First-principles data

Crystal; Symmetry; lab value; Functional; Remark; Formation energy [eV/atom]
anti-rutile Ti2N; -; formation enthalpy -1.373 eV/atom (handbook value quoted as experimental); DFT (PBE); -; -1.3
orthorhombic ordered Ba0.5Sr0.5PtSb3; Amm2; -; r2SCAN meta-GGA; doubtful: it includes the strain energy of another functional's geometry; -0.6